Benchmark for haradaite (SrVSi2O7)

Density
- calculated, r2SCAN+U: 3.74 g/cm³
- lab: 3.8 g/cm³ (haradaite)

Volume
- calculated, r2SCAN+U: 12.39 Å³/atom
- lab: 12.52 Å³/atom (diffraction)